| formula | space group | system | method | result | observed |
|---|---|---|---|---|---|
| calcite calcium carbonate | R-3c | +0.8% biaxial strain in the (0001) plane | PET-OMAD-S (machine-learned potential) | ΔE vs. the undeformed cell 0.651 meV atom⁻¹; average in-plane stress (σxx + σyy)/2 (tensile > 0) 1.054 GPa | - |
| AuCu2In | P-3m1 | - | GGA-PBEsol | ρ 11.55 g/cm^3; mean NN distance 2.665 Å; lattice parameter along the a axis 2.966 Å; unit-cell edge length c 8.284 Å; mean distance between the copper site and the 12 closest atoms 2.827 Å | - |
| BInN2 | I-42d | - | PET-OMat-S (machine-learned potential) | isotropic shear modulus μ (Hill approximation) 116.8 GPa; Hill Young's modulus EH 295.6 GPa; second-order elastic constant C11 389.8 GPa; second-order elastic constant C12 136.1 GPa; second-order elastic constant C13 168.0 GPa; second-order elastic constant C33 226.4 GPa | - |
| In2GaAs3 | P-3m1 | - | HSE03 | calculated energy gap 0.00 eV | - |
| hexagonal zinc sulfide | - | +2.4% uniaxial strain along [0001], other dimensions held | HSE06@PBE | calculated Eg (direct) 3.275 eV | unstrained ZnS (2H, P63mc): band gap 3.89 eV |
| antifluorite Rb2Se | Fm-3m | - | GGA-PBE | mean atomic volume 44.4 A^3/atom | volume 42.97 Å³/atom (diffraction) |
| BaMgS2 | P4/mmm | - | GGA-PBE | calculated energy gap 0.79 eV | - |
| BaMg2As2 | C2/m | - | optB88-vdW | calculated energy gap 1.25 eV | - |